Computed values

With vdW-DF-cx, we obtain for gamma AlTi (at 5 GPa) a density of states within about 0.2 eV of the Fermi level of 0.874 states/eV per atom, a mean Fermi velocity of 3.804 10⁵ m/s, a Drude plasma energy (mean over directions) of 5.054 eV, a Drude plasma energy (in the basal plane) of 5.230 eV, a Drude plasma energy (along c) of 4.683 eV and a resistivity times mean free path, ρλ (mean over directions) of 8.378 10⁻¹⁶ Ω m².
With PET-OMAD-S (machine-learned potential), we obtain for NaCl-type NaBr (at 0.5 GPa) a volume of 25.5 Å³ per atom. In experiments on NaBr (Fm-3m) at ambient pressure, the volume is 26.64 Å³/atom (diffraction).
Calculations on CuNb in P6_3/mmc with DFT-PBEsol (remark: without LO-TO splitting) yield a top optical phonon of 337 cm⁻¹.
With PET-MAD-S 1.6 (machine-learned potential), we obtain for SrSn2Sb2 in P-3m1 (remark: without LO-TO splitting) a top optical phonon of 125 cm⁻¹.
With DFT-PBEsol, we obtain for GaScN2 in P3m1 an elastic constant C33 of 193.1 GPa, an elastic constant C44 of 54.09 GPa, a Poisson's ratio (Hill average) of 0.336, a longitudinal speed of sound in a polycrystal of 7.112 km/s, a transverse speed of sound in a polycrystal of 3.538 km/s and an elastic Debye temperature of 505.9 K.
With DFT-PBEsol, we obtain for beta-Mg3As2 in P-3m1 (remark: without LO-TO splitting) a top optical phonon of 285 cm⁻¹.
Calculations on Hf2TiZrN4 in I-4m2 with revPBE yield a calculated band gap of 0.00 eV.
Calculations on Al2AsSb in P-4m2 (+1.2% uniaxial strain along [001]) with GW (G₀W₀@PBE) yield a calculated band gap of 1.31 eV.
Calculations on α-quartz SiO2 in P3121 (+1% biaxial strain in the (0001) plane) with DFT-PBE yield a volume of 13.6 Å³ per atom. Experimentally, unstrained SiO2 (P3221) has a volume of 12.56 Å³/atom (diffraction).
With DFT-r2SCAN, we obtain for Li2O in Fm-3m (-1.2% biaxial strain in the (111) plane) a calculated band gap of 5.73 eV. In the lab, unstrained Li2O (Fm-3m) shows a band gap of 8.0 eV.
Calculations on Al2InN3 in P-3m1 (on the lattice of GaAl2N3) with PBE0@PBE yield a calculated band gap of 5.49 eV.
Calculations on LaAgSb2 in P4/nmm with PET-OMAD-S (machine-learned potential) (remark: without LO-TO splitting) yield a top optical phonon of 151 cm⁻¹. Experimentally, it has a highest zone-centre phonon of 151 cm⁻¹ (single crystal, 295 K, Raman).
Calculations on C15 Rh2Lu in Fd-3m with DFT (LDA) yield a volume of 16.3 Å³ per atom. Measurements on Rh2Lu (Fd-3m) find a volume of 17.04 Å³/atom (diffraction).
Calculations on WVCN in P3m1 with DFT-PBE yield an energy of formation of -0.57 eV per atom.
With DFT-PBE, we obtain for hexagonal close-packed Li (+1.5% uniaxial strain along [0001]) (remark: doubtful: the k-mesh, or the interpolation on it, may be too coarse) an energy relative to the unstrained cell of 0.398 meV/atom and a uniaxial stress, positive in tension of 0.633 GPa.
With DFT-r2SCAN, we obtain for NaCl-type SnAs (at 4.5 GPa) an electron-phonon coupling constant λ of 0.424 and an electrons' mean free path at 300 K of 14.29 nm. Measurements on SnAs (Fm-3m) at ambient pressure find an electron–phonon coupling constant of 0.62 (by McMillan's formula, from transport and heat capacity measurements).
Calculations on potarite (HgPd) in P4/mmm with DFT-r2SCAN yield a calculated band gap of 0.00 eV.
With PET-OMAD-S (machine-learned potential), we obtain for InScN2 in P4/mmm an energy of formation of -0.90 eV per atom.
With DFT-r2SCAN, we obtain for TiB2 in P6/mmm (on the lattice of ZrB2) a density of states within about 0.2 eV of the Fermi level of 0.149 states/eV per atom.
Calculations on AuCs in Pm-3m (+2.4% biaxial strain in the (110) plane, other dimensions held) with TASK yield a hole mass (harmonic mean over directions) of 0.286 m_e.
With PBE+SOC, we obtain for L12 PdCu3 in Pm-3m (remark: doubtful) a mean Fermi velocity of 6.282 10⁵ m/s.
With DFT-PBEsol, we obtain for K4ICl3 in Pm-3m a volume of 34.3 Å³ per atom.
With DFT-PBEsol, we obtain for TiWC in I-4m2 (on the lattice of WMoC) a resistivity at 300 K of 53.9 μΩ cm.
With DFT-PBEsol, we obtain for TaTiGe2 in R-3m a resistivity at 300 K of 50.3 μΩ cm.
Calculations on B2 PtSc with revPBE yield a volume of 18.4 Å³ per atom. Experiment gives PtSc (Pm-3m) a volume of 17.45 Å³/atom (diffraction).
Calculations on TiTaSi in P3m1 with DFT-PBE yield a density of states within about 0.2 eV of the Fermi level of 0.861 states/eV per atom and a mean Fermi velocity of 3.172 10⁵ m/s.
With PET-MAD-S 1.6 (machine-learned potential), we obtain for AlB2P3 in I-4m2 a volume of 14.2 Å³ per atom.
Calculations on Pd2CaSi2 in I4/mmm (on the lattice of CaNi2Si2) with DFT-r2SCAN yield a resistivity times mean free path, ρλ (along c) of 10.75 10⁻¹⁶ Ω m².
Calculations on β-PbF2 with DFT-PBEsol (remark: without LO-TO splitting) yield a top optical phonon of 251 cm⁻¹. Measurements on PbF2 (Fm-3m) find a highest zone-centre phonon of 257 cm⁻¹ (300 K, Raman scattering).
Calculations on B1 CsCl with DFT-PBEsol yield a shear modulus (Hill average) of 6.66 GPa, a Young's modulus (Hill average) of 17.37 GPa, an elastic constant C11 of 34.14 GPa, an elastic constant C12 of 5.20 GPa and an elastic constant C44 of 3.72 GPa. In experiments on CsCl (CsCl type, Pm-3m), the shear modulus is 9.91 GPa (293 K, Hill average from single-crystal constants, ultrasonic pulse). In experiments on CsCl (cubic, Pm-3m), the Young's modulus is 25 GPa (293 K, polycrystal average from single-crystal data).
Calculations on TiSiC2 in P-4m2 with PBEsol on HSE06 bands+SOC yield an electron mobility at 300 K (along c) of 1302 cm²/(V s) and a hole mobility at 300 K (in the basal plane) of 108.4 cm²/(V s).
With DFT-PBEsol, we obtain for AlAs (-2.25% biaxial strain in the (001) plane) a shear modulus (Hill average) of 39.61 GPa, a Young's modulus (Hill average) of 101.9 GPa, an energy relative to the unstrained cell of 8.211 meV/atom, a mean in-plane stress, positive in tension of -2.619 GPa and a Poisson's ratio (Hill average) of 0.286. When unstrained AlAs (F-43m) is measured, the shear modulus is 42.4 GPa and the Young's modulus is 116 GPa. When unstrained AlAs (zincblende, F-43m) is measured, the Poisson's ratio is 0.26.